PBEsol predicts that PtCuCa2N (P4/mmm, No. 123) has a ΔEf of -0.63 eV atom⁻¹.
r²SCAN gives SnCdNa2S4 (I-4, No. 82) a ΔEf of -0.97 eV atom⁻¹.
r²SCAN gives GeSi7 (I-42m) (+3% biaxial strain in the (001) plane) a ΔE vs. the undeformed cell of 19.42 meV atom⁻¹ and a mean in-plane stress σ∥ (positive = tensile) of 4.924 GPa.
HSE06 predicts that AuAgNa2Se2 (P-6m2, No. 187) (at the lattice parameters of Na2AgAuTe2) has a density of states N(E) averaged over approximately EF ± 0.2 eV of 0.034 states/eV per atom.
HSE06 gives body-centered cubic vanadium a mean atomic volume of 13.0 Å3/atom. When it is measured, the volume is 13.82 Å³/atom (diffraction).
optB88-vdW predicts that IrB (P-6m2) (remark: without LO-TO splitting) has a highest Γ-point phonon frequency of 524 cm^-1.
PBEsol predicts that AgMgO2 (Cmmm, No. 65) has a calculated band gap of 0.00 eV.
rSCAN gives MgPd5 (P-62m, No. 189) (remark: doubtful) a density of states N(E) averaged over approximately EF ± 0.2 eV of 1.125 states/eV per atom.
PET-OMat-S (machine-learned potential) predicts that SnCdPb3S5 (R3m, No. 160) has an elastic stiffness constant C44 of 27.84 GPa, a Poisson's ratio (Voigt–Reuss–Hill average) of 0.337, a polycrystalline longitudinal elastic wave velocity vl of 3.528 km/s, a polycrystalline transverse sound velocity of 1.749 km/s and a ΘD (elastic) of 199.1 K.
HSE06 gives In4NiRh2 (I4/mmm, No. 139) a density of states N(E) averaged over approximately EF ± 0.2 eV of 0.343 states/eV per atom.
r²SCAN predicts that GaAl2InAs2Sb2 (Pm, No. 6) (biaxial ε∥ = -0.75%, (010) plane) has a mean atomic volume of 27.0 Å3/atom.
PBEsol+DMFT gives NbAu3 (P4/nmm) a max. long-lived d moment (PM state) of 0.249 μ_B, a maximum equal-time d-shell moment of 1.764 μ_B and an effective mass enhancement of 1.144.
r²SCAN+rVV10 predicts that silver lanthanum molybdate (I-4, No. 82) has a calculated band gap of 2.73 eV.
HSE06 predicts that Al2B3N5 (R3m, No. 160) (biaxial ε∥ = -1.5%, (0001) plane) has a calculated minimum vertical band gap of 4.957 eV.
HSE06 gives PdSrO3 (P6322, No. 182) a calculated band gap of 3.43 eV.
PBEsol gives ZnCuHf4 (P4/mmm, No. 123) (remark: without LO-TO splitting) a highest Γ-point phonon frequency of 173 cm^-1.
HSE06 gives Pb3Zr2TiO9 (P3m1) an a of 5.773 Å, a c-axis length of 7.194 Å, a calculated density of 7.965 g cm⁻³ and an average nearest-neighbour interatomic distance of 2.063 Å.
BLYP predicts that Cu4SnTe4 (I-42m) has a density of states N(E) averaged over approximately EF ± 0.2 eV of 0.436 states/eV per atom.
PET-MAD-S 1.6 (machine-learned potential) gives SnCd2K2Te4 (C2/m, No. 12) a bulk modulus of 20 GPa.
r²SCAN gives Li2Tl2STe3 (C2) (+0.5% biaxial strain in the (001) plane) a mean atomic volume of 31.6 Å3/atom.
PET-OMAD-S (machine-learned potential) predicts that PtCaO3 (Cmcm, No. 63) (remark: without LO-TO splitting) has a highest Γ-point phonon frequency of 648 cm^-1.
HSE12s predicts that InGaAsBi (P3m1, No. 156) has an elastic stiffness constant C44 of 22.34 GPa, a Poisson's ratio (Voigt–Reuss–Hill average) of 0.267, a polycrystalline longitudinal elastic wave velocity vl of 3.683 km/s, a polycrystalline transverse sound velocity of 2.075 km/s and a ΘD (elastic) of 221.1 K.
HSE06 gives GaCuCoTi (F-43m, No. 216) (at a pressure of 4 GPa) a mean atomic volume of 12.4 Å3/atom.
r²SCAN gives PdY3Ba (Pm-3m, No. 221) a calculated density of 4.790 g cm⁻³, an average nearest-neighbour interatomic distance of 3.040 Å, an a of 5.614 Å and a mean Y-site bond distance (CN = 2) of 2.807 Å.
PBEsol predicts that Al2MoTi3 (P-3m1, No. 164) has an elastic stiffness constant C33 of 275.5 GPa, an elastic stiffness constant C44 of 67.03 GPa, an orientationally averaged unscreened plasma frequency of 1.593 eV, an ab-plane unscreened plasma frequency of 1.633 eV, a c-axis unscreened plasma energy of 1.511 eV and a ρ × λ (directional average) of 40.40 10⁻¹⁶ Ω m².
HSE06+D3 gives α-nitrogen (Pa-3, No. 205) (remark: doubtful: the result may have an error that comes from the set-up or the analysis) a lowest Γ-point phonon frequency excluding acoustic modes (imaginary reported as negative) of -31.98 cm^-1.
r²SCAN gives Sc2O (P63mc, No. 186) (at the lattice parameters of Sc2N) a density of states N(E) averaged over approximately EF ± 0.2 eV of 0.879 states/eV per atom, an orientationally averaged unscreened plasma frequency of 2.645 eV, an ab-plane unscreened plasma frequency of 2.700 eV, a c-axis unscreened plasma energy of 2.530 eV, a ρ × λ (directional average) of 14.98 10⁻¹⁶ Ω m² and a (ρλ)_ab of 14.58 10⁻¹⁶ Ω m².
MS2 predicts that CoVSi (F-43m, No. 216) (+2.4% (001) biaxial strain, out-of-plane dimension fixed) has a ΔE vs. the undeformed cell of 20.90 meV atom⁻¹ and a mean in-plane stress σ∥ (positive = tensile) of 10.24 GPa.
r²SCAN predicts that SnLaSiSb (Pmmm, No. 47) has a mean atomic volume of 25.5 Å3/atom.
PET-OMat-S (machine-learned potential) predicts that Ta4GaInC2 (P-6m2) has a mean atomic volume of 15.1 Å3/atom.
mTASK gives CdSr2Se2F2 (P-4m2, No. 115) an electron band mass of 0.42 m_e.
r²SCAN+D3(BJ) gives SnNbS2Se2 (P-3m1, No. 164) (biaxial ε∥ = +2.4%, (0001) plane) a mean atomic volume of 23.1 Å3/atom.